Simulation summary

According to MACE-MPA-0 (machine-learned potential), orthorhombic CaSO$_{3}$ (Pnma) has a G$_{Hill}$ of 27.33 GPa, a Hill-averaged Young's modulus of 71.44 GPa, a highest Γ-point phonon frequency of the simulation cell of 888.6 cm-1, a Voigt-Reuss-Hill Poisson ratio ν$_{VRH}$ of 0.307, a speed of sound (longitudinal, polycrystalline) of 5.930 km s⁻¹ and an isotropic aggregate V$_{S}$ of 3.128 km s⁻¹.
According to rev-vdW-DF2, a neutral Se vacancy (site 4 of 5) in Pt3TeSe5 (P3m1) (36-atom cell, from the pure elements) (remark: doubtful: it includes the strain energy of another functional's geometry) has a defect formation enthalpy ΔH$_{f}$ of 1.78 eV.
At the optB88-vdW level, a 2D sheet of 1T-TiSe$_{2}$ (P$\bar{3}$m1) (2-layer stack) shows an electronic DOS in a window of about ±0.2 eV centered on the Fermi energy of 0.294 states/eV per atom.
At the EAM (force field) level, CoFe (Amm2) shows a volume of 11.4 Å³/atom. As measured, CoFe (Pm-3m) has a volume of 11.66 Å³/atom (diffraction).
At the HSE06@PBE level, a (110) surface slab of AlP (around 10 Å in thickness) shows a VBM depth below vacuum of 6.20 eV.
According to DFT (PBEsol), a neutral manganese vacancy (V$_\text{Mn}$) in tetragonal MnLiAs (P4/nmm) (24-atom supercell) has a mean outward relaxation of the nearest neighbours around the defect of -0.030 Å and a maximum displacement of a host atom from its unrelaxed position of 0.124 Å.
According to SCAN, a selenium atom occupying a bromine lattice site (Se$_\text{Br}$) in cubic SnCs$_{2}$Br$_{6}$ (16.7% Se doping) has a total magnetization of the cell of 1 μ_B and a largest local spin magnetic moment μ$_{spin}$ of 0.512 μ_B.
At the DFT (PBE) level, a gallium atom occupying a germanium lattice site (Ga$_\text{Ge}$) (site 3 of 3) in trigonal ordered Ge$_{0.375}$Si$_{0.625}$ (P3m1) (1/12 substitution) (remark: doubtful) shows a ΔE$_{sub}$ of 0.38 eV.